DFT results

crystal	space group	method	result	measured
HgGeTeO$_6$	P312, trigonal	DFT-r2SCAN	mass per unit volume 7.40 g/cm3; energy relative to competing phases -31 meV atom⁻¹; cohesive energy (E$_{coh}$) 3.80 eV/atom	-
MnCaF$_5$	Immm, orthorhombic	r2SCAN+U	volume 14.9 A^3/atom	MnCaF5 (P2/c): volume = 14.28 Å³/atom (293 K, diffraction)